Formula; Symmetry; System; Method; Remark; Result; observed
Ge3Si; Cm; (001) plane strained biaxially by -1.5%; Tersoff (force field); -; "energy relative to the unstrained structure 5.432 meV per atom; ⟨σ∥⟩ (tension positive) -2.684 GPa"; -
Cl2HNaZn; Pmmm; under 10 GPa pressure; PBE; -; calculated E_gap 2.17 eV; -
CuMnRbS2; I-4m2; (100) plane strained biaxially by -0.5%; SevenNet-l3i5 (machine-learned potential); -; atomic volume 22.0 Å³/atom; -
HfO6RuSr2; P4/mmm; under 2.5 GPa pressure; PBE; -; (V − V0)/V0 -1.441 %; -
Ge5Sn; Imm2; (100) plane strained biaxially by +2.4%; PBEsol; -; calculated E_gap 0.00 eV; -
Ti2VMoSi8; C222; +2.25% shear strain between [100] and [001]; LDA; -; "D(E) averaged from about 0.4 eV below to about 0.4 eV above EF 0.362 states/eV per atom; energy relative to the unstrained structure 2.963 meV per atom; shearing stress (τ) 3.223 GPa"; -
NbSi2Ta; R-3m; under 4 GPa pressure; PBEsol; -; atomic volume 16.2 Å³/atom; -
CuAu-ordered AlAs2Ga; P-4m2; -; PBE; -; lowest Γ-point phonon frequency excluding acoustic modes (imaginary reported as negative) 87.25 cm^-1; -
ZnMnTe2; P-3m1; -; PBEsol; not the ground state; "mass density 6.840 g/cm3; average nearest-neighbour interatomic distance 2.828 Å; lattice parameter along the a axis 4.030 Å; lattice constant c 6.480 Å; average of the 8 shortest interatomic distances from the Zn site 2.947 Å"; -
rock-salt NbC; Fm-3m; -; PBEsol; -; atomic volume 11.0 Å³/atom; volume = 11.16 Å³/atom (diffraction)
olivine LMP; -; +3% uniaxial deformation along [001]; PBEsol+U; not the ground state; average electron effective mass 0.47 m_0; -
Sc3BBi; Pm-3m; -; PBE; -; D(E) averaged from about 0.2 eV below to about 0.2 eV above EF 0.524 states/eV per atom; -
rh-indium sesquioxide; -; (0001) plane strained biaxially by -0.8%; PBEsol; doubtful; directionally averaged hole effective mass (harmonic mean) 1.605 m_0; -
InN8Sc5Y2; C222; -; PBEsol; -; enthalpy of formation -1.71 eV per atom; -
sphalerite (zinc(II) sulfide); -; -1.6% uniaxial deformation along [001]; PBE0@PBE; -; calculated E_gap 3.87 eV; unstrained ZnS (β, zincblende, F-43m): band gap = 3.84 eV
Na2Nb2O3S3; R3; -; PBE; -; "mass density 3.652 g/cm3; average nearest-neighbour interatomic distance 2.180 Å; lattice parameter along the a axis 6.075 Å; lattice constant c 16.04 Å; average first-shell bond length around the Nb site 2.163 Å"; -